{"formula": "K2VF5·H2O", "sg": "C2/c, #15", "xc": "r2SCAN+U", "ΔE_f [eV per atom]": -2.63}
{"formula": "Mn2PN3", "sg": "P1, #1", "xc": "r2SCAN+rVV10", "maximum local magnetic moment [μB]": 3.99, "μ_0M [T]": 1.72}
{"formula": "MgMn3C", "sg": "P4mm, #99", "xc": "r2SCAN meta-GGA", "theoretical density [g/cm3]": 4.99, "formation energy with respect to competing phases [meV per atom]": 6, "cohesive energy [eV per atom]": 3.86, "density of states at the Fermi level [per eV per atom]": 0.34}
{"formula": "K2MgH4", "sg": "I4/mmm, #139", "xc": "HSE06 hybrid DFT", "volume [Å3/atom]": 15.7, "expt.": "volume 15.82 Å³/atom (diffraction)"}